Simulation summary

Q: What does r²SCAN+rVV10 give for Zn5In2Te8 (I-4m2, tetragonal)?
A: The calculated band gap is 1.1 eV.

Q: What does HSE give for La2SnO5 (Pnma)?
A: The calculated band gap is 4.6 eV.

Task: estimate the HSE result for SnTa2O6 (C2/c).
Answer: calculated band gap 3.1 eV

Q: What does HSE give for La3CuGeS7 (P63)?
A: The calculated band gap is 2.7 eV.
In the lab, La3CuGeS7 (P63) shows a band gap of 2.57 eV (hexagonal, approximate).

Q: What does r²SCAN+U give for MgMn2(PO4)2 (P21/c, monoclinic)?
A: The calculated band gap is 4.2 eV.

Q: What does r²SCAN give for CaLaN (P4/nmm, tetragonal)?
A: The calculated band gap is 0.0 eV.

Q: What does HSE give for AgCuAl2Te4 (I-4, tetragonal)?
A: The calculated band gap is 2.1 eV.

Q: What does HSE give for ordered Cd0.8Zn0.2O (I4/m, tetragonal)?
A: The calculated band gap is 1.1 eV.
In experiments on Cd0.8Zn0.2O (alloy, Fm-3m), the optical gap is 2.52 eV (film, Optical gap).

Task: estimate the HSE result for Sr4MoO6 (R-3c, rhombohedral).
Answer: calculated band gap 1.8 eV

Task: estimate the r²SCAN+rVV10 result for Ca3PbTe4 (Cmmm, orthorhombic).
Answer: calculated band gap 2.3 eV

Task: estimate the HSEsol result for CaIn2O4 (Fd-3m, cubic).
Answer: calculated band gap 3.6 eV
In experiments on CaIn2O4 (orthorhombic, Pnma), the band gap is 3.88 eV (powder, diffuse reflectance).

Task: estimate the DD-r²SCANH with spin-orbit coupling result for Ag2CdSiSe4 (I-42m, tetragonal).
Answer: calculated band gap 1.6 eV

Q: What does DD-r²SCANH with spin-orbit coupling give for CaMg2Bi2 (P-3m1, trigonal)?
A: The calculated band gap is 0.8 eV.

Task: estimate the r²SCAN result for RhSn2 (Cmce).
Answer: calculated band gap 0.0 eV
Measurements on RhSn2 (C16, I4/mcm) find a band gap of 0 eV (a metal, no gap).

Task: estimate the r²SCANh result for YGa7Al24N32 (Cm, monoclinic).
Answer: calculated band gap 4.8 eV

Task: estimate the HSE result for Y5AuTe4 (P-1, triclinic).
Answer: calculated band gap 0.0 eV

Task: estimate the HSE result for CaVO2 (R-3m, rhombohedral).
Answer: calculated band gap 3.2 eV

Task: estimate the HSE result for PdCrSbO6 (P42nm, tetragonal).
Answer: calculated band gap 2.1 eV

Task: estimate the HSEsol result for CuGaTeS (Cc).
Answer: calculated band gap 1.7 eV

Task: estimate the HSE result for NaLu(SO4)2 (I-4, tetragonal).
Answer: calculated band gap 7.6 eV

Q: What does DD-RSH-CAM with spin-orbit coupling give for zinc-blende BeSe (F-43m)?
A: The calculated band gap is 3.8 eV.
In experiments on it, the band gap is 4.0 eV.

Q: What does HSE give for Ga4Al2O9 (P-3c1, trigonal)?
A: The calculated band gap is 5.5 eV.

Q: What does r²SCAN+rVV10 give for CaBe2Ge2-type LaPt2Ge2?
A: The calculated band gap is 0.0 eV.
As measured, LaPt2Ge2 (P21/c) has a band gap of 0 eV (a metal, no gap).

Task: estimate the r²SCAN+rVV10 result for Zn3Cr3O8 (R-3m, rhombohedral).
Answer: calculated band gap 0.0 eV